Computed values

## ordered LiHf0.5Ti0.5PtIn (space group P-4m2)
r2SCAN meta-GGA results
theoretical VBM–CBM gap: 1.1 eV

## Br8 Hg2 K1 Rh1 (space group P-1)
r2SCAN+rVV10 results
first-neighbor distance r(Rh–Br): 2.47 angstrom
first-neighbor distance r(Hg–Br): 2.61 angstrom
first-neighbor distance r(K–Br): 3.18 angstrom

## F5 Hg2 Si1 (space group Cm)
r2SCAN+rVV10 results
interband part of Im ε(ω) at a photon energy of 0.5 eV: 0.00
interband part of Im ε(ω) at a photon energy of 0.75 eV: 0.00
interband part of Im ε(ω) at a photon energy of 1 eV: 0.00
interband part of Im ε(ω) at a photon energy of 1.25 eV: 0.00
interband part of Im ε(ω) at a photon energy of 1.5 eV: 0.00
interband part of Im ε(ω) at a photon energy of 2 eV: 0.00

## C14H14N2O6Sn (space group C2/c)
r2SCAN+rVV10 results
volume: 10 Å³ per atom

## C18H32CdN6O6S2 (space group P-1)
r2SCAN+rVV10 shifted to the HSE06 gap results
energy at which direct absorption first reaches 1 per micrometre: 3.88 eV
theoretical absorption edge offset above Eg: 0.04 eV
energy at which direct absorption first reaches 10 per micrometre: 4.30 eV
α_dir(589 nm): 0.00 per μm
theoretical maximum power conversion efficiency of a 0.5 μm thick solar cell from direct absorption: 0.1 %

## B5 I1 Mg8 N10 (space group Imma)
r2SCAN meta-GGA results
volume: 15 Å³ per atom
measured: volume 14.76 Å³/atom (diffraction)

## Mn4Co8Ga3Si (space group R-3m)
r2SCAN meta-GGA results
3d orbital population per Mn atom (occupied states): 5.7
band center ε_3d − EF of occupied Mn states: -2.23 eV
3d orbital population per Co atom (occupied states): 8.0
band center ε_3d − EF of occupied Co states: -1.75 eV
4s orbital population per Ga atom (occupied states): 1.2
band center ε_4s − EF of occupied Ga states: -7.56 eV

## Cu1 Rh4 Sn2 Y1 (space group R-3m)
r2SCAN meta-GGA results
4d orbital population per Y atom (occupied states): 2.1
band center ε_4d − EF of occupied Y states: -3.25 eV
4d orbital population per Rh atom (occupied states): 8.5
band center ε_4d − EF of occupied Rh states: -2.66 eV
3d orbital population per Cu atom (occupied states): 9.7
band center ε_3d − EF of occupied Cu states: -2.51 eV

## MgNi6Al5 (space group Immm)
r2SCAN meta-GGA results
N(EF): 0.43 per eV per atom

## Mo2 Zr1 (space group P6_3/mmc)
r2SCAN meta-GGA results
unscreened free-electron (Drude) plasma energy: 4.30 eV
minimum Drude plasma frequency over polarization directions: 4.23 eV
lowest plasmon energy: 10.16 eV
−Re(ε)/Im(ε) at a wavelength of 633 nm: 0.15
solar absorptance of an opaque sample: 36 %
visible transmittance T_vis at a film thickness of 10 nm: 15 %

## Ge1 Rh1 Tm1 (space group Pnma)
r2SCAN meta-GGA results
N(EF): 0.36 per eV per atom

## As3 Cu1 La2 Pd4 (space group P-4m2)
r2SCAN meta-GGA results
interband part of Im ε(ω) at a photon energy of 3 eV: 11
interband part of Im ε(ω) at a photon energy of 5 eV: 8.0

## Cr1 Dy6 S14 Si2 (space group P1)
HSE06 hybrid DFT results
remark: 4f levels left out
theoretical VBM–CBM gap: 1.7 eV

## Ir1 Pd1 Si4 Y2 (space group Amm2)
r2SCAN meta-GGA results
remark: metallic, and in good metals electrons carry most of the heat
K/μ: 2.62
P-wave velocity VP: 5.42 km/s
transverse acoustic velocity: 2.73 km/s
mean sound velocity vm: 3.06 km/s
TD: 348 K
κL,min: 0.88 W m-1 K-1

## Ir5 Pd1 (space group Cmmm)
r2SCAN meta-GGA results
N(EF): 1.09 per eV per atom

## Ca1 Ga2 Pt1 Rh1 (space group P4/nmm)
r2SCAN meta-GGA results
C11: 149 GPa
C12: 87.2 GPa
C13: 104 GPa
C33: 153 GPa
C44: 28.4 GPa
C66: 37.6 GPa